According to EAM (force field), L10 titanium aluminide has a mean atomic volume of 16.7 Å³ per atom.
According to PET-OMAD-S (machine-learned potential), GaAl5P5As in Cm ((001) in-plane biaxial strain of +1%) has a mean atomic volume of 21.1 Å³ per atom.
According to PBEsol, HfV2In4 in I4/mmm has a mean atomic volume of 18.8 Å³ per atom.
At the PET-MAD-S 1.6 (machine-learned potential) level, CuIn2 in R-3m shows a mean atomic volume of 20.6 Å³ per atom.
According to r2SCAN, Nb2CN in P63/mmc has a mean atomic volume of 11.2 Å³ per atom.
At the r2SCAN level, 33R-silicon carbide shows a mean atomic volume of 10.3 Å³ per atom. Measurements on SiC (P3m1) find a volume of 10.33 Å³/atom (diffraction).
According to AM05, silver aluminium telluride in P3m1 has a mean atomic volume of 26.3 Å³ per atom. In the lab, AgAlTe2 (I-42d) shows a volume of 29.31 Å³/atom (diffraction).
According to PBEsol, HfZr3C2N2 in Cmmm has a mean atomic volume of 12.1 Å³ per atom.